compound & symmetry & theory & remark & result & measured \\
\hline
yttrium orthoferrite & No. 99 & MACE-MPA-0 (machine-learned potential) & not the ground state & atomic volume 13 A^3/atom & YFeO3 (Pnma): volume 11.19 Å³/atom (diffraction) \\
Ru2HfGe2 & I4/mmm & PBEsol+DMFT & - & computed E$_g$ 0.0 eV & - \\